Computed values

compound & symmetry & case & functional & remark & result & experiment \\
\hline
NiRhTeO6 & P42nm & - & r2SCAN+U & the magnetic order is undecided & magnetization M 0.33 μ_B/atom & - \\
rhombohedral ordered GeTe$_{0.875}$Se$_{0.125}$ & R3m, rhombohedral & - & r2SCAN+D4 with independent particles and HSE06's gap & - & polarization-dependent absorption edge shift 0.22 eV; maximum theoretical power conversion efficiency (PCE) of a solar absorber layer 500 nm thick 16.9 %; electronic contribution to the relative permittivity at the independent-particle level 27.64; absorption coefficient at 589 nm 82.18 per μm & - \\
orthorhombic intermetallic Sc$_{2}$Au$_{3}$Al$_{5}$ & Cmc2$_{1}$, orthorhombic & - & phonons alone in r2SCAN, at 300 K & - & electronic mean free path ℓ at T = 300 K calculated with r²SCAN 9.8 nm & - \\
monoclinic Ni$_{3}$CuSi$_{4}$ (nickel copper silicide) & Pm, monoclinic & - & DFT (r2SCAN) & - & formation energy -0.30 eV/atom & - \\
tetragonal intermetallic Hg$_{3}$Cd$_{3}$In & I4mm, tetragonal & (110) surface plane & DFT (r2SCAN) & - & WF 3.88 eV & - \\
monoclinic LiCa$_{4}$GaAs$_{4}$ (lithium calcium gallium arsenide) & P2$_{1}$, monoclinic & - & DFT (r2SCAN) & - & atomic volume 24.1 Å^3/atom & - \\
PmPd6H & R-3 & - & DFT (r2SCAN) & 4f moments left out & magnetization M 0.00 μ_B/atom & - \\
rhombohedral TlLaSn$_{3}$Se$_{5}$ (thallium lanthanum tin selenide) & R3m, rhombohedral & - & Meep, on r2SCAN with the gap of HSE06 & - & extinction ratio of the wire-grid polariser at a wavelength of 365 nm 43.3 dB; optical transmission through the wire-grid polarizer (WGP) at 365 nm 62 % & - \\
monoclinic Ca$_{3}$Ti$_{4}$N$_{7}$ (calcium titanium nitride) & C2/m, monoclinic & - & DFT (r2SCAN) & - & atomic volume 11.9 Å^3/atom & - \\
hexagonal Mo$_{2}$SiAs & P$\bar{6}$m2, hexagonal & - & DFT (r2SCAN) & - & magnetization M 0.00 μ_B/atom & - \\
Hg & Im-3m & (211) surface & DFT (r2SCAN) & - & WF 4.35 eV & Hg (solid): work function = 4.49 eV (bulk, stated for liquid or solid) \\
BaLa2N6 & I4/mmm & - & DFT (r2SCAN) & - & ρ$_{calc}$ 5.88 g/cm3; decomposition energy ΔE$_{d}$ (compound minus competing phases) 101 meV atom⁻¹; cohesive energy E$_{c}$ 5.11 eV/atom; electronic DOS g(E$_{F}$) 0.32 per eV per atom & - \\
rhombohedral Li$_{3}$Nb$_{3}$MoRu$_{4}$Ge$_{4}$ & R3m, rhombohedral & temperature: 300 & Boltzmann equation in r2SCAN & - & lattice thermal conductivity (κ$_{xx}$ + κ$_{yy}$ + κ$_{zz}$)/3 at 300 K in r2SCAN 18.7 W/m-K; 300 K lattice thermal conductivity (LTC) in the lowest-κ direction from r2SCAN Boltzmann transport calculations 15.25 W/m-K; lattice thermal conductivity anisotropy ratio κ$_{max}$/κ$_{min}$ at 300 K (BTE, r2SCAN) 1.34; average frequency-normalised phonon linewidth at 300 K (Boltzmann transport, r2SCAN) 0.34 %; Wigner coherence term as a fraction of the total lattice thermal conductivity at 300 K (r2SCAN, Boltzmann transport) 1.24 % & - \\
rhombohedral ordered Na$_{0.25}$Li$_{2.75}$P & R$\bar{3}$m, rhombohedral & - & r2SCAN+rVV10 & - & formation energy -0.73 eV/atom & - \\
orthorhombic MnFe$_{2}$O$_{5}$ (manganese iron oxide) & Pnnm, orthorhombic & - & PBEsol+DMFT at 600 K with no U on the anions & - & DMFT absorption onset (α = 5 μm⁻¹) in the insulating state 1.5 eV; optical absorption coefficient α at λ = 633 nm (DMFT) 8.9 per μm; reflectance at a wavelength of 633 nm from dynamical mean-field theory 19 %; energy gap of the paramagnetic state in the DFT+DMFT calculation of optical properties 1.0 eV; solar absorptance α$_{s}$ of a 200 nm thick film (DMFT) 61 % & - \\
orthorhombic Ca$_{2}$Al$_{2}$O$_{5}$ (calcium aluminum oxide) & Ima2, orthorhombic & - & DFT (r2SCAN) & - & ρ$_{calc}$ 3.50 g/cm3; decomposition energy ΔE$_{d}$ (compound minus competing phases) -1 meV atom⁻¹; cohesive energy E$_{c}$ 6.15 eV/atom & density = 3.481 g/cm³ (X-ray density) \\
LaZn2Al2 & I4/mmm & - & DFT (PBEsol) & - & electrical resistivity of a square nanowire 8 nm wide at 300 K 32.4 μΩ·cm & - \\
tetragonal LiNiO$_{2}$ (lithium nickel oxide) & I$\bar{4}$m2, tetragonal & - & r2SCAN+U & - & calculated E$_{g}$ 0.82 eV & LiNiO2 (R-3m): band gap = 0.4 eV (powder) \\
rhombohedral Sc$_{3}$Ti$_{4}$N$_{7}$ (scandium titanium nitride) & R3, rhombohedral & - & r2SCAN, from the optical spectrum & - & ħω_p (Drude) 4.84 eV & - \\
Sc2Si2O7 & Pnma & - & r2SCAN+rVV10 & - & atomic volume 11.0 Å^3/atom & Sc2Si2O7 (C2/m): volume = 11.47 Å³/atom (diffraction) \\
rhombohedral FeCrO$_{2}$(OH)$_{2}$ & R3m, rhombohedral & - & r2SCAN+rVV10 & - & largest atomic magnetic moment 3.84 μ_B; saturation magnetisation μ_0M_s 0.00 T; energy of the lowest non-ferromagnetic order relative to the ferromagnetic state -36 meV per magnetic atom & - \\
monoclinic Cu$_{2}$SiF$_{8}$ & C2/m, monoclinic & - & r2SCAN+U+rVV10 & without LO-TO splitting & highest Γ-point phonon frequency 721 cm⁻¹ & - \\
tetragonal AgMg$_{2}$GaSe$_{4}$ (silver magnesium gallium selenide) & I$\bar{4}$2m, tetragonal & - & r2SCAN+rVV10 & - & ρ$_{calc}$ 4.46 g/cm3; decomposition energy ΔE$_{d}$ (compound minus competing phases) 17 meV atom⁻¹; cohesive energy E$_{c}$ 3.56 eV/atom & - \\
Ba3LaLu2ScO9 & I4mm & - & DFT (r2SCAN) & - & bulk elastic modulus 110 GPa & - \\